Simulation summary

MnZnTe2 (P-4m2), -0.75% biaxial strain in the (001) plane by MACE-MPA-0 (machine-learned potential) → strain-induced change in total energy 0.518 meV atom⁻¹, half-trace of the in-plane stress tensor (compression negative) -0.357 GPa
Ta2S3Se (P3m1) by DFT-LDA → mean atomic volume 18 Å³/atom
GaBNSb (P-6m2) by DFT-LDA → mean density of states in a window of roughly ±0.2 eV centred on E_F 0.061 states/eV per atom
Sn2GeSe6 (P-31m) by SevenNet-0+D3(BJ) (machine-learned potential) → mean atomic volume 25 Å³/atom
LaPdGa3 (I-4m2) by DFT (PBEsol) → mean density of states in a window of roughly ±0.2 eV centred on E_F 0.406 states/eV per atom
Ni6Si2Ge (P-6), at a pressure of 20 GPa by DFT (PBEsol) → mean atomic volume 10 Å³/atom
LiCoOSe (R3m), at a pressure of 3 GPa by PET-OMat-S (machine-learned potential) → mean atomic volume 12 Å³/atom
α-WC by DFT (PBEsol) → c33 984.9 GPa, c44 321.2 GPa, VRH Poisson's ratio 0.208, speed of sound (longitudinal, polycrystalline) 7.134 km s⁻¹, S-wave velocity of the polycrystalline material 4.331 km s⁻¹, θ_D from the mean sound velocity 655.1 K [experiment: C33 = 972 GPa (single crystal, ultrasonic pulse-echo), C44 = 328 GPa (single crystal), Poisson's ratio = 0.22 (hexagonal), longitudinal speed of sound = 6.89 km/s (ultrasonic), transverse speed of sound = 4.4 km/s (ceramic, 98.5% dense, sound velocity measurement), Debye temperature = 621 K (calorimetric, per gram-atom of alloy, low-temperature heat capacity)]
LuReNiAl (F-43m), +1.2% biaxial strain in the (001) plane by DFT (PBEsol) → mean atomic volume 16 Å³/atom
PbSnSTe (C2/m), +1% uniaxial strain along [010], other dimensions held by DFT (PBE) → strain-induced change in total energy 0.699 meV atom⁻¹, uniaxial stress (+ tensile, − compressive) 0.772 GPa
PdFe (Pm-3m), same cell size and shape as CoFe by PET-OMat-S (machine-learned potential) (remark: without LO-TO splitting) → top zone-centre optical mode 291 cm-1
Al2PAs (P-4m2), biaxial ε_∥ = -2.4%, (001) plane by PET-MAD-S 1.6 (machine-learned potential) → strain-induced change in total energy 9.203 meV atom⁻¹, half-trace of the in-plane stress tensor (compression negative) -2.953 GPa
Ca3Mn4BiO12 (Pm) by PBE+U → cell parameter a 5.387 Å, lattice constant b 7.606 Å, c lattice constant 5.496 Å, conventional unit cell angle β 90.40 deg
Hf4Ta3 (Imm2) by PET-OMat-S (machine-learned potential) → mean atomic volume 21 Å³/atom
cubic Laves phase LaAl2 (Fd-3m) by r²SCAN+SOC → calculated energy gap 0.0 eV [experiment: band gap = 0 eV (a metal, no gap)]
body-centered tetragonal Sn (I4/mmm) by SCAN → mean atomic volume 27 Å³/atom [experiment: volume = 29.51 Å³/atom (diffraction)]
ZB InAs, +2% strain along the [111] axis, no transverse cell relaxation by DFT (PBEsol) → average distance from each atom to its closest neighbor 2.650 Å, shortest As–X distance (X in the first shell) 2.650 Å, longest As–neighbour distance in the first coordination sphere 2.667 Å
GaAlN2 (Cm), +2.4% (001) biaxial strain, out-of-plane dimension fixed by SevenNet-l3i5 (machine-learned potential) → strain-induced change in total energy 16.38 meV atom⁻¹, half-trace of the in-plane stress tensor (compression negative) 9.376 GPa
PbGeCO (P3m1) by DFT-LDA → mean atomic volume 16 Å³/atom
2H-SiC (P63mc), started as wurtzite by DFT (PBE) → calculated E_g^dir 3.970 eV [experiment: SiC (cubic, F-43m): smallest direct gap = 6.0 eV (300 K)]
CdMnTe2 (R3m) by r2SCAN meta-GGA (remark: not the ground state) → largest on-site spin moment 4.436 μB
LaScO3 (P3m1) by SCAN → calculated energy gap 4.0 eV [experiment: LaScO3 (Pnma): band gap = 6.0 eV (onset of optical conductivity)]
ZrTaSi2 (R-3m), same cell size and shape as TiTaSi2 by DFT (PBE) → ρλ perpendicular to the c-axis 11.50 10⁻¹⁶ Ω m², c-axis resistivity scaling figure of merit (ρ_0λ) 12.75 10⁻¹⁶ Ω m²
CuZn (R-3m), biaxial ε_∥ = +1.5%, (0001) plane by MACE-MPA-0 (machine-learned potential) → strain-induced change in total energy 3.297 meV atom⁻¹, half-trace of the in-plane stress tensor (compression negative) 2.597 GPa
ScAuGa (P63mc) by PET-MAD-S 1.6 (machine-learned potential) → mean atomic volume 18 Å³/atom
WMoSe4 (P-6m2), -3.6% biaxial strain in the (0001) plane by LDA (VWN) → calculated E_g^dir 1.467 eV [experiment: unstrained WMoSe4 (alloy, P63/mmc): smallest direct gap = 1.6 eV (80 K, reflectance)]
Ni3Ag2Cu3Al4 (P3m1), same cell size and shape as Ni3Ag2Cu3In4 by DFT (PBEsol) → average distance from each atom to its closest neighbor 2.523 Å, first-shell ⟨d⟩ at the Al site 2.869 Å
Zn4SeS3 (P-43m) by HSE06@PBE → calculated E_g^dir 3.026 eV
Zr8N5 (P-4m2) by PET-OMat-S (machine-learned potential) → lowest optical phonon frequency at Γ (imaginary shown as negative) 115.7 cm-1
Li9P2N (R-3m), biaxial ε_∥ = +3%, (10-10) plane by optB86b-vdW → harmonic mean of the directional hole effective masses 0.944 m0
Y2GeSiO7 (Cm) by GW (G0W0 from PBE) → calculated E_g^dir 6.684 eV
PtNi3GeSi3 (Pm), -1% biaxial strain in the (010) plane by DFT (PBE) → mean atomic volume 13 Å³/atom